| crystal | space group | system | theory | remark | result | experiment |
|---|---|---|---|---|---|---|
| MnP-type ZrTe | Pnma | - | DFT (PBEsol) | - | average volume per atom 23.7 Å³ per atom | volume 24.20 Å³/atom (293 K, diffraction) |
| MgZnIn₄O₈ | R3m, no. 160 | - | r2SCAN+D4 | doubtful: it includes the strain energy of another functional's geometry | formation energy -2.02 eV atom⁻¹ | - |
| PbGeP₂O₈ | C2/c, no. 15 | Pb_P (q = 0) center, relative to the pure elements, supercell of 48 atoms | DFT (PBEsol) | - | defect formation enthalpy ΔHf 8.95 eV | - |
| Ba₂SrAg(100) surface | Pnma, no. 62 | slab thickness = 4.2 Å | DFT (PBEsol) | - | surface energy σ 0.44 J/m2 | - |
| Nb₈Sn(110) surface | I4/mmm, no. 139 | slab thickness = 13.9 Å | r2SCAN meta-GGA | - | surface energy σ 2.61 J/m2 | - |
| Sc₂Ti₂N₃ | P1̄, no. 2 | C_N center (next to 4 Sc and 2 Ti), 1 out of 15 | HSE06 hybrid DFT | - | electronic DOS in a window of about ±0.4 eV centered on the Fermi energy 0.294 states/eV per atom | - |
| BaSr₃Ni₂H₈ | Amm2, no. 38 | - | PET-OMat-S (machine-learned potential) | - | formation energy -0.38 eV atom⁻¹ | - |
| Zn₈SSeTe₆ | Pmm2, no. 25 | V_Zn (q = 0) center (next to 1 S, 1 Se and 2 Te), 32 atoms per supercell | r2SCAN meta-GGA | - | average outward relaxation of the first-neighbor shell around the defect -0.045 angstrom; largest displacement magnitude among host-lattice atoms 0.175 angstrom | - |
| NbPtSi | Pnma, no. 62 | Ag_Pt center, 1 out of 8 | HSE12s | - | electronic DOS in a window of about ±0.4 eV centered on the Fermi energy 0.407 states/eV per atom | - |
| Nb₂MoGa₂(101) surface | P4/mbm, no. 127 | slab thickness = 9.3 Å | HISS | - | work function Φ 4.01 eV | - |
| ScRhPt₂ | P4/mmm, no. 123 | Pt_Sc (q = 0) center, relative to the pure elements, supercell of 32 atoms | DFT (PBEsol) | - | defect formation enthalpy ΔHf 3.77 eV | - |
| CsGaH₄ | Pnma, no. 62 | - | TASK | - | computed largest eigenvalue gap in the neighborhood of the Fermi level 7.333 eV; computed energy gap between occupied and unoccupied states 7.333 eV | - |